DFT results

compound & space group & case & theory & remark & result & measured \\
\hline
monoclinic AlNbO$_4$ & P2/c, #13 & - & HSE06@PBE & - & calculated direct band gap 5.385 eV & - \\
monoclinic Au$_2$P$_3$ & C2/m, #12 & - & SevenNet-0 (machine-learned potential) & - & mean atomic volume 20 Å³ per atom & volume = 18.77 Å³/atom (diffraction) \\
Nb3VO8 & Cmmm & - & PBEsol & not the ground state; doubtful & mean atomic volume 11 Å³ per atom & - \\
cubic LiPb$_2$O$_6$I & Fm$\bar{3}$m, #225 & - & MACE-MPA-0 (machine-learned potential) & without LO-TO splitting & top zone-centre optical mode 661 1/cm & - \\
GeSi7 & P-43m & +1% uniaxial strain along [111] & GFN1-xTB (tight binding) & without LO-TO splitting & top zone-centre optical mode 436 1/cm & - \\
orthorhombic ordered Mg$_{0.375}$Cd$_{0.625}$Te & Amm2, #38 & ordered Amm2 structure with 38% unlike-atom pairs & PBE & - & mean atomic volume 36 Å³ per atom & - \\
orthorhombic LaPdGa$_2$ & Cmmm, #65 & -3% [001] uniaxial strain, lateral dimensions fixed & PBE & - & density of electronic states g(E) within roughly 0.2 eV on either side of the Fermi level 0.641 states/eV per atom; strain energy 8.755 meV atom⁻¹; tension-positive uniaxial stress -3.724 GPa & - \\
ZrN & P63/mmc & -0.5% biaxial strain in the (11-20) plane & PBEsol & doubtful & avg. Fermi velocity v$_F$ 4.764 10⁵ m/s & - \\
CuNiF3 & R-3c & - & PBE+U & - & magnetic moment per atom 0.0 μB/atom & - \\
beta-NaS & P63/mmc & at 6 GPa & HSE06@PBE & - & calculated bandgap 2.5 eV & - \\
orthorhombic MgGeN$_2$ & Pna2$_1$, #33 & +2% [010] uniaxial strain & PBEsol & - & average electron effective mass 0.24 m_e & - \\
In5P4As & R3m & - & SevenNet-l3i5+D3(BJ) (machine-learned potential) & - & lowest optical-branch frequency at the BZ center (negative for an imaginary mode) 40.65 1/cm & - \\